We ran r2SCAN on MnGe (P63/mmc, No. 194) and found that its shear modulus is 43 GPa and its Young's modulus is 111 GPa. We ran r2SCAN on BaMgO2 (P3121, No. 152) and found that its calculated density is 4.74 g/cm³, its formation energy with respect to competing phases is 55 meV atom⁻¹ and its cohesive energy E_c is 5.17 eV/atom. When a (0001)-oriented KAc2SbTe2 surface (P-3m1, No. 164) is calculated with r2SCAN+rVV10, the surface energy per unit area is 0.44 J m-2. We ran r2SCAN on KTlLa2Th2Ti2O12 (Pmma) and found that its shear modulus is 41 GPa and its Young's modulus is 108 GPa. We ran r2SCAN+rVV10 on MgGa2Te4 (R-3m, No. 166) and found that its net magnetization is 0.00 μB per atom. We ran the study of doping limits (r2SCAN+rVV10, against HSE06's band edges) on Bi2Sn5O13 (P-1) and found that its p-type doping limit above the VBM is 0.88 eV. In experiments on Ba5Ta4O15 (P-3m1), the volume is 14.29 Å³/atom (298 K, diffraction). We ran r2SCAN on Ba5Ta4O15 (P-3m1, No. 164) and found that its atomic volume is 14.4 Å³/atom. We ran r2SCAN on a (20-1)-oriented MnPd3Te8 surface (C2/m, No. 12) and found that its OH adsorption energy (r2SCAN) is 0.89 eV, its OOH adsorption energy (r2SCAN) is 4.40 eV and its r2SCAN adsorption energy difference (OH minus OOH) is -3.51 eV. When MgVRh2 (Fm-3m) is calculated with a learned potential, on slabs that it relaxed and DFT didn't, the weighted surface energy ⟨γ⟩ from the Wulff construction (slabs optimised with an ML potential, not with DFT) is 2.14 J m-2, the Wulff area fraction of the main facet family from slabs relaxed with a machine-learning potential but not with DFT is 85 %, the Wulff shape flatness (MLIP-relaxed slabs, no DFT relaxation) is 1, the Wulff shape elongation (MLIP-relaxed slabs, no DFT relaxation) is 1 and the sphericity Ψ of the Wulff construction from slabs optimized with a machine-learned interatomic potential and not with DFT is 0.93. We ran r2SCAN on Li3Ni2Zn8 (I-43m) and found that its calculated band gap is 0.00 eV. We ran r2SCAN on NiIrAsSe3 (Pc, No. 7) and found that its maximum atomic magnetic moment μ_max is 1.16 μ_B, its μ_0M_s is 0.00 T and its min(E_non-FM) − E_FM is -86 meV per magnetic atom. We ran r2SCAN+D4 on a (110)-oriented BiHgO2Cl surface (C2/m, No. 12) and found that its surface energy per unit area is 0.42 J m-2.